Simulation summary

AuIn2Sn2Sb in R-3m was studied in rMS-RPBEl, where its computed band-gap energy equals 0.00 eV.
As measured, GeO2 (rutile, P42/mnm) has a band gap of 4.68 eV. Within TASK, germanium dioxide in P-3m1 is found to have a computed band-gap energy of 5.19 eV.
In the lab, unstrained AlSb (F-43m) shows a band gap of 1.58 eV (indirect). aluminum antimonide in P63/mmc ((0001) biaxial strain, ε = -2%) was studied in HSE06, where its computed band-gap energy equals 0.00 eV.
InGaBP3 in P3m1 (uniaxial strain ε = -1% along [0001]) was studied in LDA, where its computed band-gap energy equals 0.24 eV.
Experimentally, HgTe (zincblende, F-43m) at ambient pressure has a band gap of 0.0 eV (298 K, zero-gap, direct). Within r2SCAN-L, HgTe in F-43m (at 2 GPa) is found to have a computed band-gap energy of 0.00 eV.
Be2Zn3Se4Te in R3m ((11-20) biaxial strain, ε = -3%) was studied in HSE06, where its computed band-gap energy equals 2.56 eV.
Within TASK, CaAgAs in F-43m (lattice fixed to that of CaAgSb) is found to have a computed band-gap energy of 0.17 eV.
Measurements on unstrained MgCu2SiS4 (orthorhombic, Pmn21) find a band gap of 3.2 eV. Within sX-LDA, wurtzite-stannite MgCu2SiS4 ((010) biaxial strain, ε = -2.4%) is found to have a computed band-gap energy of 3.15 eV.
BaPtSeO6 in P312 was studied in HSE06, where its computed band-gap energy equals 3.84 eV.
TiOsTe in F-43m was studied in vdW-DF3-opt1, where its computed band-gap energy equals 0.48 eV.
Within HSE06, ZrTiC in P-62m is found to have a computed band-gap energy of 0.00 eV.
Within DD-RSH-CAM, NaLiCdI4 in P2/m is found to have a computed band-gap energy of 4.38 eV.
When CrSi2 (P6222) is measured, the band gap is 0.34 eV (300 K, bulk sample). C40 chromium disilicide was studied in HSE06, where its computed band-gap energy equals 1.40 eV.
In3AlN4 in Pm was studied in HLE17, where its computed band-gap energy equals 0.85 eV.
LaBiO4 in C2/c was studied in M11-L, where its computed band-gap energy equals 1.28 eV.
In the lab, Ba2In2O5 (Ima2) shows an optical gap of 2.94 eV (at an unstated temperature, by diffuse reflectance spectroscopy, on a polycrystal). Ba2In2O5 in Ima2 (+1% biaxial strain in the (001) plane) was studied in DD-PBE0+SOC, where its computed band-gap energy equals 2.74 eV.
Within Hartree-Fock, Ga2Al3P5 in R3m is found to have a computed band-gap energy of 7.66 eV.
TiZnIn2 in P4/mmm (on the lattice of ScZnIn2) was studied in r2SCAN, where its computed band-gap energy equals 0.00 eV.
Within rVV10, PbBi2S4 in R-3m is found to have a computed band-gap energy of 0.62 eV.
Within r2SCAN, K2CoF2Br2 in C2/m (remark: doubtful: two programs disagree under PBEsol) is found to have a computed band-gap energy of 1.65 eV.
Within HSE06, LiNbIrTl in F-43m is found to have a computed band-gap energy of 1.35 eV.
TaNb3RuN5 in P3m1 was studied in HSE06, where its computed band-gap energy equals 0.00 eV.
Within r2SCAN+rVV10, Ga3PO7 in R3m is found to have a computed band-gap energy of 4.24 eV.
Within LDA, ZrHfNbN3 in P3m1 ((0001) biaxial strain, ε = -2.25%) is found to have a computed band-gap energy of 0.00 eV.
CsInS2 in R-3m was studied in HSE06, where its computed band-gap energy equals 2.84 eV.
GeSi2 in P-3m1 (+3% biaxial strain in the (0001) plane, other dimensions held) was studied in GW (G₀W₀@LDA), where its computed band-gap energy equals 0.73 eV.
Within r2SCAN, PtPdS4 in P21/c is found to have a computed band-gap energy of 0.42 eV.
K2HgBr3Cl in Cm was studied in RS-DDH, where its computed band-gap energy equals 4.23 eV.
Within HSE03, Y2Ir2Zn in Immm is found to have a computed band-gap energy of 0.00 eV.
Within GW (G₀W₀@HSE06), La2SeSCl2 in Pmn21 is found to have a computed band-gap energy of 2.86 eV.
Within HSE06, CsClF6 in R-3 is found to have a computed band-gap energy of 4.60 eV.
FePd in I41/amd (+0.5% biaxial strain in the (001) plane) was studied in OFR2, where its computed band-gap energy equals 0.00 eV.